compound; space group; method; result; experimental value
NbRuCoPt; Pmmm; DFT (PBEsol); volume 13.7 Å^3/atom; -
FeCo2Si; No. 225; DFT (PBEsol); net magnetic moment μ 1.30 Bohr magnetons per atom; saturation moment per atom = 1.48 μB (1.8 K, SQUID magnetometry)